DFT results

At the HSE06 level, half-Heusler MgPtSn shows an elastic constant C44 of 35.40 GPa, a νH of 0.347, a polycrystalline longitudinal sound velocity of 4.047 km s⁻¹, a polycrystalline shear wave velocity of 1.957 km s⁻¹ and an elastic Debye temperature θD of 238.3 K. According to r2SCAN, MgCdHg2Te4 [Pmm2] has a ρ of 6.216 g cm⁻³, an average nearest-neighbor distance of 2.819 Å, a lattice parameter along the a axis of 4.641 Å, a lattice parameter b of 9.272 Å, a lattice constant c of 6.507 Å and an average nearest-neighbor distance at the 4-coordinate Te site of 2.833 Å. At the MACE-MPA-0 (machine-learned potential) level, Co6Sn5Al [Cmmm, No. 65] shows a cell volume per atom of 15 Å^3/atom. At the r2SCAN level, AgCuZn4 [C2/m, No. 12] ((100) biaxial strain, ε = -4.5%) shows a theoretical band gap of 0.0 eV. According to rVV10, C12H18Cd2Cl4N6Se2 [P-1, No. 2] (remark: without LO-TO splitting) has a highest Γ-point phonon frequency of 3331 cm⁻¹. At the AM05 level, InAl5P5Sb [Cm, No. 8] (remark: doubtful) shows a hole conductivity effective mass (directional harmonic mean) of 0.286 m0. According to LDA, CaHfPb2O6 [F-43m, No. 216] has a CBM effective mass of 0.37 m0. According to HSE06+D3, C8H10O4 [P21, No. 4] has a lattice parameter along the a axis of 5.320 Å, a lattice parameter b of 12.75 Å, a lattice constant c of 6.013 Å, a ρ of 1.521 g cm⁻³, an average nearest-neighbor distance of 1.138 Å and a β angle of the conventional unit cell of 114.4 deg. In experiments on it, a = 5.388, b = 12.812, c = 6.044 Å (291 K, X-ray diffraction, on the paper's own axes). At the r2SCAN level, Be2Cd3SSe4 [I-4m2] (+3% biaxial strain in the (001) plane, other dimensions held) shows a CBM effective mass of 0.15 m0. At the PBEsol level, NaLiSnTeO6 [R3, No. 146] shows a median energy of optical transitions of 8.762 eV. At the PET-OMAD-S (machine-learned potential) level, Hf3ScP4 [P3m1, No. 156] shows an enthalpy of formation of -1.4 eV/atom. According to PET-OMAD-S (machine-learned potential), HfWAg [P4/nmm, No. 129] has a cell volume per atom of 18 Å^3/atom. At the PBEsol level, MgScTi4Ni6 [I4/mmm, No. 139] shows a DOS within ~0.4 eV of EF of 1.039 states/eV per atom. According to BEEF-vdW, TaV3B4 [P-1, No. 2] has a theoretical band gap of 0.0 eV. At the vdW-DF-cx level, CF4 [C2/c, No. 15] shows a CBM effective mass of 3.02 m0. At the HSEsol level, MoCr3Al2C2 [P3m1, No. 156] ((10-10) biaxial strain, ε = +1%) shows a cell volume per atom of 11 Å^3/atom.